Computed values

At the PBE+D3(BJ) level, MoSeTe in P6_3mc (-0.5% equibiaxial strain in (0001)) shows a frequency of the lowest Γ-point optical mode (negative values denote imaginary frequencies) of 31.67 cm^-1, an average ε_∞ of 16.58 and a zero-frequency electronic refractive index (directional average) of 4.071.
At the rigid-ion Morse (force field) level, ordered Ba0.5Ca0.5SnO3 in Pmm2 shows a frequency of the lowest Γ-point optical mode (negative values denote imaginary frequencies) of -63.43 cm^-1.
According to PET-OMAD-S (machine-learned potential), CaCuP in P6_3/mmc (uniaxially strained by -3% along [0001]) has a frequency of the lowest Γ-point optical mode (negative values denote imaginary frequencies) of 107.3 cm^-1.
According to DFT-PBE, CaLu2S4 in Fd-3m has a frequency of the lowest Γ-point optical mode (negative values denote imaginary frequencies) of 51.19 cm^-1, an average ε_∞ of 4.987, a zero-frequency electronic refractive index (directional average) of 2.233 and a birefringence Δn (n_e − n_o) of 0.000.
According to MACE-MPA-0 (machine-learned potential), AcN in P6_3mc has a frequency of the lowest Γ-point optical mode (negative values denote imaginary frequencies) of 61.04 cm^-1.
At the PBE+D3(BJ) level, GeMgO2 in P4mm shows a frequency of the lowest Γ-point optical mode (negative values denote imaginary frequencies) of 90.23 cm^-1.
According to DFT-PBEsol, CuLuOsY in F-43m has a frequency of the lowest Γ-point optical mode (negative values denote imaginary frequencies) of 103.4 cm^-1.
At the DFT-PBE level, SrTiO3 in R3m shows a frequency of the lowest Γ-point optical mode (negative values denote imaginary frequencies) of 120.2 cm^-1.
At the PET-OMAD-S+D3(BJ) (machine-learned potential) level, ordered YSc0.5In0.5N2 in P2/m shows a frequency of the lowest Γ-point optical mode (negative values denote imaginary frequencies) of 112.7 cm^-1.
At the DFT-PBE level, a 2D sheet of PbSe (lattice fixed to that of SnSe) (remark: doubtful: a control may not isolate what it is meant to, or may not be quite as described) shows a frequency of the lowest Γ-point optical mode (negative values denote imaginary frequencies) of 37.76 cm^-1.
At the SevenNet-0 (machine-learned potential) level, GaIn2N3 in Imm2 shows a frequency of the lowest Γ-point optical mode (negative values denote imaginary frequencies) of 101.0 cm^-1.
At the DFT-PBEsol level, Cu3InO2 in R-3m (at p = 7.5 GPa) shows a frequency of the lowest Γ-point optical mode (negative values denote imaginary frequencies) of 65.66 cm^-1.
According to DFT (LDA), In3Ga in Cmmm (at 3 GPa) has a frequency of the lowest Γ-point optical mode (negative values denote imaginary frequencies) of 27.74 cm^-1.
At the MACE-MPA-0+D3(BJ) (machine-learned potential) level, ordered In0.5Ga0.5P in P3m1 (-3% equibiaxial strain in (0001)) shows a frequency of the lowest Γ-point optical mode (negative values denote imaginary frequencies) of 41.76 cm^-1.
At the DFT-PBEsol level, ordered PbZr0.5Ti0.5O3 in P4mm shows a frequency of the lowest Γ-point optical mode (negative values denote imaginary frequencies) of -32.95 cm^-1, an average ε_∞ of 6.736, a zero-frequency electronic refractive index (directional average) of 2.595 and a birefringence Δn (n_e − n_o) of -0.082. In experiments on PbZr0.5Ti0.5O3 (alloy, P4mm), the refractive index is 2.54 (film, ellipsometry at 633 nm). In experiments on PbZr0.5Ti0.5O3 (perovskite, P4mm), the electronic permittivity is 5.64 (film, spectroscopic ellipsometry).
At the MACE-MPA-0 (machine-learned potential) level, Cd2O7Zn5 in R3m shows a frequency of the lowest Γ-point optical mode (negative values denote imaginary frequencies) of 28.64 cm^-1.